DFT results

1. MgCdZn2S4 (space group Pm), -1.5% biaxial strain in the (001) plane: PET-MAD-S 1.6 (machine-learned potential) volume 21.3 Å³/atom
2. zircon-type lutetium vanadate (space group I4₁/amd): PBE+U largest spin moment on one atom 0.000 μB
3. rock-salt SnSb (space group Fm-3m), -2% uniaxial strain along [111]: optB86b-vdW (remark: doubtful: the k-mesh, or the interpolation on it, may be too coarse) density of states within about 0.2 eV of the Fermi level 0.495 states/eV per atom, mean Fermi velocity 12.70 10⁵ m/s
4. Y₂HfZrO₇ (yttrium hafnium zirconium oxide) (space group Cm): PBE mean electron effective mass 0.74 m_e
5. Al₂BN₃, atomically thin sheet, biaxial strain ε∥ = +1%: PBE+D3 lowest optical phonon at the zone centre (negative if imaginary) 208.1 cm⁻¹
6. SrSc₂SnO₆ (strontium scandium tin oxide) (space group R32): LDA formation energy -3.04 eV/atom
7. TaC (space group R3m): r2SCAN density of states within about 0.2 eV of the Fermi level 0.394 states/eV per atom
8. Sn3PtSe8 (space group P-3m1): r2SCAN+rVV10 volume 25.1 Å³/atom
9. Lu₂Mn₁₂P₇ (lutetium manganese phosphide) (space group Pm): PBE largest spin moment on one atom 2.550 μB
10. wurtzite cadmium monoxide (space group P6₃mc): PBE (remark: without LO-TO splitting) highest zone-center phonon frequency 426 cm-1; vs experiment: CdO (rocksalt, Fm-3m): highest zone-centre phonon 262 cm⁻¹ (infrared measurements)
11. BiPbGeTaO₆ (space group F-43m): PBE volume 15.6 Å³/atom
12. RbAgO (space group I4/mmm), -1.5% biaxial strain in the (001) plane: HSE06@PBE computed band gap 3.03 eV